Task: estimate the HSE06 result for Rb3CuTiS4 in C2221.
Answer: computed minimum direct band gap 3.21 eV, density ρ 2.98 g/cm³ and energy relative to the most stable decomposition products 41 meV atom⁻¹

Q: What does HSE06 give for Pd3TeO6 in R-3?
A: The computed minimum direct band gap is 0.79 eV.

Task: estimate the HSE06 result for HfSn3O8 in Pmmm.
Answer: computed minimum direct band gap 3.43 eV and computed band-gap energy (incl. SOC) 3.43 eV

Q: What does HSE06 give for GeSi in P21?
A: The computed minimum direct band gap is 1.12 eV, the computed band-gap energy (incl. SOC) is 0.94 eV, the density ρ is 3.91 g/cm³ and the energy relative to the most stable decomposition products is 12 meV atom⁻¹.
Experimentally, Si0.5Ge0.5 (alloy, amorphous) has an optical gap of 1.45 eV (film, hydrogenated a-Si,Ge:H, about 50 at.% Ge, glow discharge, Tauc plot).

Q: What does HSE06 give for calcium gallate in Pna2_1?
A: The computed minimum direct band gap is 4.87 eV and the computed band-gap energy (incl. SOC) is 4.86 eV.

Q: What does HSE06 give for titanium tetrafluoride in I4/mmm?
A: The computed minimum direct band gap is 5.02 eV.

Q: What does HSE06 give for paraelectric lithium niobate?
A: The computed minimum direct band gap is 4.11 eV, the density ρ is 4.67 g/cm³ and the energy relative to the most stable decomposition products is 32 meV atom⁻¹.
Experimentally, LiNbO3 (R3c) has a smallest direct gap of 3.9 eV (single crystal, 298 K, direct transition). Experimentally, LiNbO3 (trigonal 3m, R3c) has a density of 4.64 g/cm³ (single crystal).

Q: What does r²SCAN+rVV10 give for cubic diamond (carbon)?
A: The computed minimum direct band gap is 5.90 eV.
Experimentally, C (Fd-3m) has a smallest direct gap of 7.3 eV (diamond).

Q: What does HSE06 give for fergusonite lanthanum niobate?
A: The computed minimum direct band gap is 5.43 eV.
When it is measured, the band gap is 4.35 eV (monoclinic fergusonite, powder, UV-vis diffuse reflectance).

Task: estimate the HSE06 result for silver bismuth sulfide in R-3m.
Answer: computed minimum direct band gap 1.86 eV and computed band-gap energy (incl. SOC) 0.68 eV
When AgBiS2 (alloy, Fm-3m) is measured, the band gap is 0.98 eV (295 K, UV-Vis-NIR absorption).

Task: estimate the HSE06 result for CsGaSb2 in Pna2_1.
Answer: computed minimum direct band gap 1.98 eV

Task: estimate the HSE06 result for ordered SnTe0.25Se0.75 in Pm.
Answer: computed minimum direct band gap 1.20 eV

Q: What does HSE06 give for zirconium dibromide in P6_3/mmc?
A: The computed minimum direct band gap is 1.86 eV.

Task: estimate the HSE06 result for AgBi2InS5 in C2/m.
Answer: computed minimum direct band gap 1.44 eV

Q: What does r²SCAN+rVV10 give for KTlSe in P21/m?
A: The computed minimum direct band gap is 1.87 eV.

Q: What does HSE06 give for SrTa2Si4O14 in Pc?
A: The computed minimum direct band gap is 5.79 eV.

Q: What does HSE06 give for AgZn2InTe4 in I-42m?
A: The computed minimum direct band gap is 1.52 eV.

Q: What does r2SCAN give for Zn2AlPTe2 in Cmc2_1?
A: The computed minimum direct band gap is 2.06 eV.

Task: estimate the HSE06 result for Mg3As2I12 in P622.
Answer: computed minimum direct band gap 3.63 eV, computed band-gap energy (incl. SOC) 3.24 eV, density ρ 2.45 g/cm³ and energy relative to the most stable decomposition products 60 meV atom⁻¹

Q: What does HSE06 give for Na9RhSi6O18 in Pc?
A: The computed minimum direct band gap is 4.00 eV and the computed band-gap energy (incl. SOC) is 3.99 eV.